At the DFT (r2SCAN) level, cubic perovskite MgNaH3 shows a formation energy of -0.3 eV per atom. Experimentally, MgNaH3 (Pnma) has a formation enthalpy of -145 kJ/mol (from hydrogen's equilibrium pressures).